First-principles data

Cu3Nb2O8 (P-1, No. 2) by DFT (r2SCAN) (remark: not the ground state) => highest spin magnetic moment among all atomic sites 0.681 Bohr magnetons [measured: ordered moment = 0.69 μB (triclinic, polar helicoidal magnetic phase, powder, for Cu, 1.6 K)]
Ge6SiC (Cm), (010) surface, 5.6 Å film by DFT (r2SCAN) => surface energy 0.94 J/m²
(010) ScBiS2 surface (C2/c, No. 15), 7.3 Å film by DFT (r2SCAN) => surface energy 0.53 J/m²
V7Rh (Im-3m, No. 229) by WC => density of states within about 0.4 eV of the Fermi energy 1.261 states/eV per atom
Li2BF5 (Fddd, No. 70), Zn-for-B substitution, 1 in 4 by DFT (r2SCAN) => a-axis lattice constant 7.579 angstrom, unit cell dimension b 7.542 angstrom, c-axis lattice parameter 11.83 angstrom, average distance from the dopant site to its 4 nearest neighbors 1.835 angstrom, ΔV_atom/V_atom 8.131 %
NbIrCu4 (F-43m, No. 216), Pd-for-Cu substitution, 1 in 16 by DFT (r2SCAN) => a-axis lattice constant 6.751 angstrom, average distance from the dopant site to its 6 nearest neighbors 2.439 angstrom, ΔV_atom/V_atom 1.500 %
MoGaO4 (I41md, No. 109), neutral Ga-on-Mo antisite, 36-atom cell by r²SCAN+D3(BJ) => cell spin magnetic moment 3 Bohr magnetons, highest spin magnetic moment among all atomic sites 0.603 Bohr magnetons
As2Se3 (P-3m1), sheet, 2 layers by HISS => electron band mass 0.11 m_0